Simulation summary

## Bi3ClO4 (P4/mmm, tetragonal)
r2SCAN+rVV10 results
volume: 17.2 Å³ per atom
experiment: Bi3ClO4 (C2/c): volume = 18.66 Å³/atom (293 K, diffraction)